First-principles data

We ran r2SCAN+U on CuSmCaO₃Cl (P4/nmm) and found that its mean net atomic charge of Ca from Bader analysis is 1.60 e, its mean net atomic charge of Sm from Bader analysis is 2.17 e, its mean net atomic charge of Cu from Bader analysis is 1.08 e, its mean net atomic charge of O from Bader analysis is -1.34 e and its mean net atomic charge of Cl from Bader analysis is -0.82 e.
When CaZn₃Ga₂ intermetallic (C2/m) is calculated with r²SCAN, the reflectivity at 450 nm is 61 %, the reflectivity at 550 nm is 59 %, the reflectivity at 633 nm is 59 % and the reflectivity at 650 nm is 59 %.
When Sc₆FeIn₂ intermetallic (P6̄2m) is calculated with r²SCAN, the magnetization is 0.065 T and the spin polarisation at the Fermi level is 44 %.
We ran r2SCAN shifted to the HSE06 gap on Cs2LiAgF4 (I-4) and found that its refractive index at 589 nm (E ⊥ c) is 1.57 and its RI at 589 nm (along c) is 1.59.
We ran r2SCAN+rVV10 on the lanthanum bismuth antimonide La₅BiSb₄ (Immm) and found that its CIELAB lightness is 67, its CIELAB a* is -1, its b* is -1 and its C* (CIELAB color) is 1.
We ran r²SCAN on the copper silver antimonide CuAgSb (F4̄3m) and found that its formation energy per atom is 0.0 eV/atom.
We ran r2SCAN with spin–orbit coupling on Cs2Te2O5 (Pbca) and found that its valence-band spin splitting is 0.00 meV, its spin-splitting coefficient αVB is 0.00 eV Å, its spin-orbit-induced spin splitting in the conduction band is 0.00 meV and its spin-splitting coefficient α for conduction electrons is 0.00 eV Å.
We ran r²SCAN on MgAl2O4 (P3m1) and found that its volume per atom is 9 Å³/atom. Experimentally, MgAl2O4 (Fd-3m) has a volume of 9.45 Å³/atom (diffraction).